First-principles data

1. copper(III) fluoride (#182): GGA-PBEsol mean atomic volume 10.7 Å³/atom
2. 4H-silicon carbide: non-SCC DFTB (tight binding) mean atomic volume 10.5 Å³/atom [experiment: SiC (R3m): volume = 10.33 Å³/atom (diffraction)]
3. half-Heusler IrZrAs (#216): HSE12s mean atomic volume 18.7 Å³/atom
4. AgAuZrMg (#216): WC mean atomic volume 18.4 Å³/atom
5. GaLiCs2F6 (#225): SevenNet-0 (machine-learned potential) mean atomic volume 16.4 Å³/atom [experiment: GaLiCs2F6 (P-3m1): volume = 17.20 Å³/atom (diffraction)]
6. Al4SrBaS4Se4 (#21): GGA-PBEsol mean atomic volume 25.5 Å³/atom
7. Sn2Zn2GeO8 (#5): r²SCAN mean atomic volume 11.7 Å³/atom
8. Mn2CoGa (F-43m), +3.6% biaxial strain in the (001) plane: rSCAN mean atomic volume 12.9 Å³/atom
9. LiBiS2 (R-3m), -1.5% biaxial strain in the (0001) plane: r²SCAN mean atomic volume 21.0 Å³/atom
10. RuGa2 (Fddd), at 6 GPa: PET-OMat-S (machine-learned potential) mean atomic volume 14.0 Å³/atom
11. VTiS2Se2 (#164): DFT-LDA (remark: doubtful) mean atomic volume 17.6 Å³/atom
12. AuMgSb (#216): GGA-PBEsol mean atomic volume 22.4 Å³/atom
13. Ga5As4Sb (Imm2): HISS mean atomic volume 23.5 Å³/atom
14. layered LiMoO2 (R-3m), at 6 GPa: HSE mean atomic volume 8.5 Å³/atom
15. WAlS4 (Cmmm): MACE-MPA-0 (machine-learned potential) mean atomic volume 19.2 Å³/atom
16. trigonal barium disilicide, -1.2% axial strain in the [0001] direction: WC mean atomic volume 24.5 Å³/atom [experiment: unstrained BaSi2 (P-3m1): volume = 25.20 Å³/atom (diffraction)]
17. half-Heusler TiCoSb (F-43m), +1.5% biaxial strain in the (001) plane: WC mean atomic volume 16.8 Å³/atom
18. Nb2H (#12): N12 mean atomic volume 12.5 Å³/atom
19. Sn3MgO4 (#25): rVV10 mean atomic volume 18.5 Å³/atom
20. ilmenite-type NaNbO3 (R-3), -1% biaxial strain in the (0001) plane: SevenNet-l3i5 (machine-learned potential) mean atomic volume 13.3 Å³/atom [experiment: unstrained NaNbO3 (R-3): volume = 12.83 Å³/atom (diffraction)]
21. CuMn3 (#221): optB86b-vdW mean atomic volume 10.8 Å³/atom
22. BiZnHf (#139): r2SCAN+D3(BJ)+SOC mean atomic volume 21.9 Å³/atom
23. V2NbTaN4 (#25): HSE12s mean atomic volume 9.5 Å³/atom
24. SnPt3Ti3Si2 (#44): PET-OMat-S (machine-learned potential) mean atomic volume 18.1 Å³/atom
25. WHfK2O6 (#225): vdW-DF3-opt2 mean atomic volume 12.9 Å³/atom
26. FeCo2Ga (Fm-3m): mBEEF mean atomic volume 11.3 Å³/atom [experiment: volume = 11.80 Å³/atom (diffraction)]
27. SnCa2GeTe4 (#10): HSE mean atomic volume 31.3 Å³/atom
28. Ta2Nb2GeSi (P4mm): HISS+SOC mean atomic volume 16.5 Å³/atom
29. AgHfSc4 (#123): PET-OMat-S (machine-learned potential) mean atomic volume 22.9 Å³/atom
30. Al2In2PSb3 (#160): GGA-PBEsol mean atomic volume 29.4 Å³/atom
31. Heusler SnPd2Y, at p = 10 GPa: AM05 mean atomic volume 17.5 Å³/atom [experiment: SnPd2Y (Fm-3m) at ambient pressure: volume = 18.96 Å³/atom (diffraction)]
32. MnCd3Se4 (#160): AM05 (remark: not the ground state) mean atomic volume 27.6 Å³/atom